{"formula": "Au", "sg": "Fm-3m", "xc": "r2SCAN+rVV10", "K_0 [GPa]": 166, "experiment": "bulk modulus = 171 GPa (isothermal)"}
{"formula": "Al₃Fe", "sg": "Pm-3m, #221", "case": "biaxially strained by -2.4% in the (110) plane", "xc": "DFT-PBE", "remark": "doubtful", "electronic DOS in a window of about ±0.2 eV centered on the Fermi energy [states/eV per atom]": 0.729, "average band velocity magnitude at E_F [10⁵ m/s]": 3.632, "strain-induced change in total energy [meV/atom]": 12.81, "average in-plane stress (tensile positive) [GPa]": -6.376}
{"formula": "Ti₅FeSn₂", "sg": "Amm2, #38", "case": "15 GPa", "xc": "DFT-PBEsol", "unit-cell parameter a [Å]": 4.442, "lattice parameter b [Å]": 5.910, "unit-cell parameter c [Å]": 9.160, "volumetric mass density [g/cc]": 7.356, "nearest-neighbor distance averaged over all atoms [Å]": 2.598, "avg. NN distance at the Ti site (12 neighbors) [Å]": 2.782}
{"formula": "Mg2Bi", "sg": "P-6m2", "xc": "DFT (r2SCAN)", "electronic DOS in a window of about ±0.2 eV centered on the Fermi energy [states/eV per atom]": 0.477, "average band velocity magnitude at E_F [10⁵ m/s]": 9.172, "energy relative to the P6/mmm phase [meV/atom]": -79.95}
{"formula": "ordered MgS₀.₅Se₀.₅", "sg": "P3m1, #156", "xc": "HSE06@PBE", "calculated band-gap energy [eV]": 3.67}
{"formula": "TaVO₅", "sg": "P2/m, #10", "xc": "DFT (r2SCAN)", "remark": "doubtful", "harmonic average of the effective mass of holes over crystal directions [m_0]": 1.748}
{"formula": "Ag₄TiS₄", "sg": "I-42m, #121", "xc": "optB88-vdW", "remark": "doubtful", "m_e* [m_0]": 1.31}
{"formula": "Si₃CGe₂", "sg": "Cm, #8", "case": "biaxially strained by -1% in the (010) plane", "xc": "DFT (r2SCAN)", "electronic DOS in a window of about ±0.4 eV centered on the Fermi energy [states/eV per atom]": 0.112}
{"formula": "trigonal Te", "sg": "P3121", "case": "-1% biaxial strain in the (0001) plane", "xc": "GW (G0W0 from PBE)", "calculated lowest direct bandgap [eV]": 0.398, "experiment": "unstrained Te (P3221): band gap = 0.33 eV"}
{"formula": "rutile WO2", "sg": "P42/mnm", "xc": "SCAN", "electronic DOS in a window of about ±0.2 eV centered on the Fermi energy [states/eV per atom]": 0.287}
{"formula": "ordered ZnS₀.₅Se₀.₅", "sg": "P3m1, #156", "case": "biaxially strained by +3% in the (0001) plane", "xc": "DFT-PBEsol", "volume per atom [Å³ per atom]": 21.7}
{"formula": "Ba₂OS", "sg": "R-3m, #166", "case": "biaxially strained by +2% in the (0001) plane", "xc": "DFT-PBEsol", "strain-induced change in total energy [meV/atom]": 5.641, "average in-plane stress (tensile positive) [GPa]": 1.825}
{"formula": "Na2CrGeO5", "sg": "P21212", "xc": "PBE+U", "volume per atom [Å³ per atom]": 12.9}
{"formula": "ordered W₀.₅Mo₀.₅O₂", "sg": "P-6m2, #187", "case": "uniaxially strained by -1% along [1-100]", "xc": "hybrid DFT (HSE06)", "calculated band-gap energy [eV]": 1.05}
{"formula": "TaNbO₅", "sg": "Pmc2₁, #26", "case": "uniaxially strained by +0.75% along [010]", "xc": "PET-OMAD-S (machine-learned potential)", "volume per atom [Å³ per atom]": 17.6}
{"formula": "ordered HgCaAs₀.₅Sb₀.₅", "sg": "P4mm, #99", "xc": "PET-OMat-S (machine-learned potential)", "ΔH_f [eV/atom]": -0.53}
{"formula": "HfW2Ta3N6", "sg": "Pmm2", "xc": "MACE-MPA-0 (machine-learned potential)", "ΔH_f [eV/atom]": -0.79}
{"formula": "YSc₂Al₂N₅", "sg": "R-3m, #166", "xc": "DFT-PBE", "calculated band-gap energy [eV]": 0.42}
{"formula": "ordered Ba₀.₅Sr₀.₅TiO₃", "sg": "Amm2, #38", "xc": "DFT (r2SCAN)", "remark": "without LO-TO splitting", "highest phonon wavenumber at q = 0 (without LO–TO splitting) [cm^-1]": 721}
{"formula": "MgMnO2", "sg": "P3m1", "xc": "rigid-ion Morse (force field)", "volume per atom [Å³ per atom]": 13.0}
{"formula": "LuInAsCl", "case": "sheet", "xc": "PBE0@PBE", "remark": "doubtful", "electron affinity [eV]": 2.51}
{"formula": "CdFe₂O₄", "sg": "I4₁/amd, #141", "xc": "PBE+U", "maximum atom-resolved spin moment [μ_B]": 4.290}
{"formula": "ZnTe", "sg": "F-43m", "case": "+3% uniaxial strain along [110]", "xc": "DFT (r2SCAN)", "strain-induced change in total energy [meV/atom]": 5.198, "uniaxial stress (+ tensile, − compressive) [GPa]": 1.934}
{"formula": "ordered SnS₁.₅Se₀.₅", "sg": "Pm, #6", "xc": "hybrid DFT (HSE06)", "calculated lowest direct bandgap [eV]": 1.839}
{"formula": "beta-Li₂SO₄", "case": "uniaxially strained by -0.75% along [010]", "xc": "DFT (r2SCAN)", "m_e* [m_0]": 0.63}
{"formula": "TaW₂MoS₈", "sg": "Pmm2, #25", "case": "uniaxially strained by -2% along [100]", "xc": "GFN1-xTB (tight binding)", "electronic DOS in a window of about ±0.4 eV centered on the Fermi energy [states/eV per atom]": 0.363, "strain-induced change in total energy [meV/atom]": 3.948, "uniaxial stress (+ tensile, − compressive) [GPa]": -3.909}
{"formula": "BaMn₂As₂", "sg": "I4/mmm, #139", "case": "biaxially strained by -1% in the (001) plane", "xc": "DFT-PBEsol", "remark": "doubtful", "electronic DOS in a window of about ±0.2 eV centered on the Fermi energy [states/eV per atom]": 0.245}
{"formula": "CaGa₂Si₂O₈", "sg": "P-3c1, #165", "xc": "PBEsol0", "calculated lowest direct bandgap [eV]": 6.327}
{"formula": "Ni₃Cu₃Sn₂", "sg": "Pmm2, #25", "case": "uniaxially strained by +1% along [001]", "xc": "DFT-PBEsol", "volume per atom [Å³ per atom]": 13.1}
{"formula": "TaAsCl", "sg": "R3m, #160", "case": "+3.6% [1-100]/[0001] shear strain", "xc": "PBE+D3(BJ)", "nearest-neighbor distance averaged over all atoms [Å]": 2.576, "min. Cl–1NN distance [Å]": 2.508, "d_max from Cl to its first coordination shell [Å]": 2.512}
{"formula": "Fe6PtGe", "sg": "P4/mmm", "xc": "revPBE", "electronic DOS in a window of about ±0.2 eV centered on the Fermi energy [states/eV per atom]": 0.772, "DOS spin polarization near E_F [%]": -32.60, "maximum atom-resolved spin moment [μ_B]": 2.624}
{"formula": "NbMo₂Se₄", "sg": "C2/m, #12", "case": "+3% strain along the [001] axis, no transverse cell relaxation", "xc": "DFT-PBEsol", "nearest-neighbor distance averaged over all atoms [Å]": 2.548, "min. Se–1NN distance [Å]": 2.496, "d_max from Se to its first coordination shell [Å]": 2.776}